Computed values

At the PET-MAD-S 1.6 (machine-learned potential) level, W2Ta (space group Fmmm, No. 69) (using the W2Mo cell parameters) shows a lowest optical phonon at the zone centre (negative if imaginary) of 109.8 cm⁻¹. At the DFT (PBE) level, Co3Pd (space group Imm2, No. 44) (spin-polarized, FM) (remark: doubtful: it includes the strain energy of another functional's geometry) shows an energy of formation of 0.1 eV per atom. According to DFT (PBEsol), TaReSi (space group Ima2) (+1.5% biaxial strain in the (100) plane) has a calculated band gap of 0.0 eV. When unstrained TaReSi (Ima2) is measured, the band gap is 0 eV (a metal, no gap). At the SevenNet-l3i5 (machine-learned potential) level, Ir2ZnB2 (space group I4/mmm, No. 139) (remark: doubtful: it relaxed to a cell whose proportions differ from the given one's by over 8%) shows a volume of 12 Å³ per atom. As measured, it has a volume of 11.08 Å³/atom (diffraction).